DFT results

| compound | space group | experimental value | functional | remark | ω_max(Γ) [cm^-1] |
|---|---|---|---|---|---|
| monoclinic LaVO4 | - | highest zone-centre phonon = 882 cm⁻¹ (single crystal, polarized Raman) | rVV10 | without LO-TO splitting | 858 |
| ZrSiS | P4/nmm | highest zone-centre phonon = 347 cm⁻¹ (tetragonal PbFCl-type, single crystal, 300 K, Raman spectroscopy) | r2SCAN+D3 | without LO-TO splitting | 353 |
| pyrophanite (MnTiO3) | R-3 | highest zone-centre phonon = 684 cm⁻¹ (ilmenite, ceramic, 300 K, Raman spectroscopy) | HSE | without LO-TO splitting | 700 |
| V2AlC MAX phase | P63/mmc | - | revPBE+D3 | without LO-TO splitting | 734 |
| rock-salt KBr | Fm-3m | KBr (Fm-3m): highest zone-centre phonon = 115 cm⁻¹ (film, far-infrared transmission) | revTPSS | without LO-TO splitting | 103 |
| zinc blende BP | - | highest zone-centre phonon = 794 cm⁻¹ (zinc blende, 300 K, Raman scattering) | revTPSS | without LO-TO splitting | 808 |
| B1 RbF | - | highest zone-centre phonon = 156 cm⁻¹ (far-infrared reflection) | rVV10 | without LO-TO splitting | 165 |
| ilmenite NiTiO3 | - | highest zone-centre phonon = 705 cm⁻¹ (powder, Raman spectroscopy) | vdW-DF3-opt2 | without LO-TO splitting | 654 |